Simulation summary

With PBEsol, we obtain for BC8 Sn (-2% uniaxial strain along [001]) an average volume per atom of 31 A^3/atom. In experiments on unstrained Sn (I41/amd), the volume is 27.05 Å³/atom (diffraction). Calculations on PtNiGeSi [P21/m] with revTPSS yield an average DOS within approximately ±0.2 eV of the Fermi level of 0.363 states/eV per atom. Calculations on Ta2NbN3 [P-6] with PBEsol yield an a of 5.187 Å, a cell parameter along the c axis of 2.896 Å, a mass density of 12.22 g/cm³, an average distance from each atom to its closest neighbor of 2.074 Å, a shortest Ta–neighbor distance in the first coordination shell of 2.033 Å and a maximum distance from Ta to its first-shell neighbors of 2.150 Å. With PBEsol, we obtain for Al4SbPAs2 [Pm] (-0.75% uniaxial strain along [001]) an a of 7.035 Å, a b of 4.074 Å, a cell parameter along the c axis of 6.992 Å, a mass density of 3.599 g/cm³, an average distance from each atom to its closest neighbor of 2.444 Å and a shortest As–neighbor distance in the first coordination shell of 2.450 Å.